First-principles data

## ordered InGa$_{0.5}$Al$_{0.5}$O$_{3}$ (space group Cm)
PBEsol results
mean electron mass: 0.21 electron masses

## Cd$_{2}$CaC$_{3}$N$_{6}$ (space group C2/m), (010) facet, d$_{slab}$ = 16.0 Å
LDA results
remark: doubtful: it includes the strain energy of another functional's geometry
surface energy: 0.68 J/m²

## rutile-type IrO$_{2}$, (100) facet, d$_{slab}$ = 11.2 Å
PBE results
density of states within about 0.2 eV of the Fermi level: 0.800 states/eV per atom

## LuMg$_{3}$, (111) surface slab, ≈10 Å thick, Lu → Li substitution at the outermost Lu sites
LDA results
mean distance to the nearest neighbour: 3.053 Å
height between the outermost atoms: 7.675 Å
distance from a replaced site to the nearest atom of the rest of the film: 2.970 Å

## NbSSe (space group P-3m1), sheet, 1 layer
PBE+D3(BJ) results
density of states within about 0.2 eV of the Fermi level: 0.904 states/eV per atom

## Co$_{3}$TiHf$_{2}$Ge$_{2}$Si (space group Pm)
RPBE results
remark: doubtful: it includes the strain energy of another functional's geometry
energy of mixing from Ti3Co3Ge2Si and Hf3Co3Ge2Si in the P3 structure: -1.414 meV/atom

## Ta$_{2}$O$_{5}$ (space group Pmmn), (010) facet, d$_{slab}$ = 13.0 Å
PBEsol results
ionization potential: 5.64 eV

## corundum-type In$_{2}$O$_{3}$, (0001) facet, d$_{slab}$ = 7.3 Å
PBEsol results
ionization potential: 6.74 eV
measured: In2O3 (Ia-3): ionisation energy 8.15 eV

## MgZnSn2O6 (space group R3), neutral Sn vacancy (site 1 of 2), 40-atom cell
PBE+D3 results
net spin moment of the cell: 4 μB
largest spin moment on one atom: 0.563 μB

## WMoTe4 (space group P21/m), neutral H interstitial, 24-atom cell, from the pure elements
PET-OMAD-S (machine-learned potential) results
remark: doubtful: it includes the strain energy of another functional's geometry
defect formation energy: 0.34 eV

## hexagonal NbSi$_{2}$, (0001) facet, d$_{slab}$ = 6.6 Å
vdW-DF-C09 results
density of states within about 0.2 eV of the Fermi level: 0.902 states/eV per atom

## BiSbSe$_{3}$, ultrathin sheet
HSEsol results
remark: doubtful
electron affinity: 5.16 eV

## YCu (space group Pm-3m), (110) surface, 14.5 Å film
PBEsol results
work function: 3.28 eV

## L12 FeNi$_{3}$ (space group Pm-3m), (111) facet, d$_{slab}$ = 6.1 Å
BLYP results
work function: 4.53 eV

## ZnSiN$_{2}$ (space group R3m), (11-20) facet, d$_{slab}$ = 6.1 Å
LDA results
electron affinity: 4.41 eV

## AgCo (space group P-6m2), (11-20) facet, d$_{slab}$ = 8.0 Å
PBE results
density of states within about 0.2 eV of the Fermi level: 1.029 states/eV per atom
spin polarisation near the Fermi level: -66.60 %
largest spin moment on one atom: 1.810 μB

## InAgSe$_{2}$ (space group P3m1)
PBEsol results
energy of formation: -0.30 eV per atom
measured: InAgSe2 (I-42d): formation enthalpy -241.8 kJ/mol

## α-GeSe (space group Pnma), ultrathin sheet, 4 layers thick
PBE0@PBE results
electron affinity: 3.24 eV
measured: GeSe (Pnma): electron affinity 4.27 eV (ionisation energy less the band gap)

## ordered Mg$_{2}$Sn$_{0.5}$Si$_{0.5}$O$_{4}$ (space group F-43m)
r2SCAN+D3(BJ) results
remark: doubtful
hole mass (harmonic mean over directions): 1.065 m_e

## diamond-cubic Ge (space group Fd-3m), (001) surface, 7.2 Å film, hydrogen-capped
PBE results
electron affinity: 3.65 eV

## HgK$_{4}$As$_{2}$ (space group R-3m)
r2SCAN results
computed band gap: 1.08 eV

## W2S3Se (space group Cm), sheet, 1 layer
PBE+D3(BJ) results
electron affinity: 3.61 eV

## β-Sn, (100) facet, d$_{slab}$ = 11.6 Å
LDA results
mean distance to the nearest neighbour: 2.935 Å
distance between the film's outermost nuclei: 8.681 Å
shortest distance between two atoms: 2.935 Å

## Cu$_{2}$SrO$_{2}$ (space group I4$_{1}$/amd), N-on-O substitution (N$_{\mathrm{O}}$), 25% N doping
PBEsol0 results
computed gap between filled and empty levels: 1.447 eV
net spin moment of the cell: 0.999 μB
largest spin moment on one atom: 0.399 μB

## Y$_{2}$GeSiO$_{7}$ (space group Cm)
PBEsol results
mean electronic relative permittivity: 3.389
long-wavelength refractive index (mean over directions): 1.841

## Au$_{2}$P$_{3}$ (space group C2/m), As-on-P substitution (As$_{\mathrm{P}}$) (3-fold site), on 1 of 18 sublattice sites
r2SCAN results
substitution energy: 0.11 eV

## Al$_{6}$Sb$_{4}$AsP (space group P2), Sn-on-Sb substitution (Sn$_{\mathrm{Sb}}$) (site 1 of 2), on 1 of 8 sublattice sites
PBE+D3(BJ) results
remark: doubtful
net spin moment of the cell: 0.206 μB
largest spin moment on one atom: 0.083 μB

## CrSBr, sheet
HSE06 results
electron affinity: 4.90 eV

## NiNa$_{2}$Cl$_{4}$ (space group Pbam)
WC+U results
net moment: 0.29 μB per atom

## Al$_{2}$MgO$_{4}$ (space group Imma), neutral Mg vacancy defect (Vac$_{\mathrm{Mg}}$), 28 atoms per supercell
PBE results
largest spin moment on one atom: 0.366 μB

## PdPtK$_{4}$ (space group R-3m)
PBEsol results
volume: 36.1 Å³ per atom

## PdBi (space group P6$_{3}$/mmc), neutral Pd vacancy defect (Vac$_{\mathrm{Pd}}$), palladium-rich, 32 atoms/cell
PET-OMAD-S (machine-learned potential) results
defect formation energy: 0.83 eV